tetragonal spinel Cu₂GeO₄; r²SCAN+U; max. atomic moment: 0.71 μB; magnetization: 0.00 T; energy by which FM order is favored over the best competing order: -12.8 meV per magnetic atom [expt.: ordered moment = 0.89 μB (for Cu, 2 K, neutron powder diffraction)]
monoclinic MnScO₃ (Cc); r²SCAN+U; net magnetic moment μ: 0.8 Bohr magnetons per atom
hexagonal ScTiMn₂Ge₂ (P6̄2m); r²SCAN; ρ: 5.91 g cm⁻³; decomposition energy ΔEd (compound minus competing phases): 27 meV per atom; cohesive energy per atom: 4.43 eV/atom; total DOS at the Fermi energy: 0.56 per eV per atom
monoclinic Ga₂SiTe₅ (C2/m); r²SCAN+rVV10; heat of formation: -0.2 eV/atom
SrCuScSe3 (Cmcm); r²SCAN+rVV10; elastic shear modulus: 31 GPa; E-modulus: 80 GPa
hexagonal Cr₂ZnN (P6₃/mmc), double counting: following, bands: r2scan, kelvin: 600; r²SCAN+DMFT at 600 K, paramagnetic; charge gap of the paramagnetic DMFT solution: 0.0 eV; long-time μ_loc (DMFT): 1.40 μB; DMFT local moment μ_loc (instantaneous): 2.46 μB
tetragonal TiMnH (001) (P4/nmm); r²SCAN; vacuum work function: 3.7 eV
tetragonal AgCuFe₂Se₄ (I4̄); r²SCAN; net magnetic moment μ: 0.0 Bohr magnetons per atom
orthorhombic NiZrSe₅ (Cmcm); r²SCAN+rVV10; ρ: 5.81 g cm⁻³; decomposition energy ΔEd (compound minus competing phases): 149 meV per atom; cohesive energy per atom: 4.20 eV/atom; total DOS at the Fermi energy: 0.31 per eV per atom
rhombohedral GdIn₃O₆ (R3); r²SCAN; volume per atom: 13 Å^3/atom
triclinic CaVC (P1); r²SCAN; volume per atom: 21 Å^3/atom
La4CuTi2O11 (P4/mmm); HSE; net magnetic moment μ: 0.0 Bohr magnetons per atom